DFT results

Task: estimate the GFN1-xTB (tight binding) result for Ge$_3$Si (P$\bar{6}$m2) (-3% uniaxial deformation along [0001]) (remark: without LO-TO splitting).
Answer: top optical phonon 332 cm⁻¹

Q: What does PET-OMAD-S (machine-learned potential) give for KYAu10 (P6/mmm) (remark: without LO-TO splitting)?
A: The top optical phonon is 210 cm⁻¹.

Q: What does PET-OMAD-S (machine-learned potential) give for ZnCuZr$_2$Si$_4$ (P$\bar{4}$m2) (remark: without LO-TO splitting)?
A: The top optical phonon is 372 cm⁻¹.

Q: What does DFT (PBE) give for orthorhombic ferrous disulfide ((001) plane strained biaxially by +1%) (remark: without LO-TO splitting)?
A: The top optical phonon is 441 cm⁻¹.
As measured, unstrained FeS2 (Pnnm) has a highest zone-centre phonon of 455 cm⁻¹ (Raman scattering).

Q: What does PET-OMat-S (machine-learned potential) give for La2ScHf (Pmm2) (remark: without LO-TO splitting)?
A: The top optical phonon is 125 cm⁻¹.

Q: What does r2SCAN meta-GGA give for Al2ScN3 (P3m1) (on the lattice of Al2GaN3) (remark: without LO-TO splitting)?
A: The top optical phonon is 906 cm⁻¹.

Q: What does SevenNet-l3i5 (machine-learned potential) give for RuTiBa$_2$O$_6$ (P4/mmm) (remark: without LO-TO splitting)?
A: The top optical phonon is 587 cm⁻¹.

Task: estimate the GFN1-xTB (tight binding) result for SiC$_7$ (P$\bar{4}$3m) ((001) plane strained biaxially by +0.8%) (remark: without LO-TO splitting).
Answer: top optical phonon 1212 cm⁻¹

Q: What does r2SCAN meta-GGA give for ZrHfSr$_2$O$_6$ (I4/m) (remark: without LO-TO splitting)?
A: The top optical phonon is 819 cm⁻¹.

Task: estimate the GFN1-xTB (tight binding) result for W$_2$SSe$_3$ (P$\bar{6}$m2) (remark: without LO-TO splitting).
Answer: top optical phonon 415 cm⁻¹

Task: estimate the PET-MAD-S 1.6 (machine-learned potential) result for ZnB₄Sn (Pmmm) (remark: doubtful: it relaxed to a cell whose proportions differ from the given one's by over 8%; without LO-TO splitting).
Answer: top optical phonon 825 cm⁻¹

Q: What does PET-OMAD-S (machine-learned potential) give for PbGe$_{11}$ (P3m1) (remark: without LO-TO splitting)?
A: The top optical phonon is 273 cm⁻¹.

Q: What does PET-OMat-S (machine-learned potential) give for In$_3$Li (Pm$\bar{3}$m) (remark: without LO-TO splitting)?
A: The top optical phonon is 197 cm⁻¹.

Task: estimate the MACE-MPA-0 (machine-learned potential) result for NiPtSi (I$\bar{4}$m2) (remark: without LO-TO splitting).
Answer: top optical phonon 314 cm⁻¹

Task: estimate the PET-OMat-S (machine-learned potential) result for Ga$_7$P$_3$Sb$_4$ (R3m) (remark: without LO-TO splitting).
Answer: top optical phonon 339 cm⁻¹

Q: What does SevenNet-l3i5 (machine-learned potential) give for CsKSn2I6 (P4/mmm) (remark: without LO-TO splitting)?
A: The top optical phonon is 115 cm⁻¹.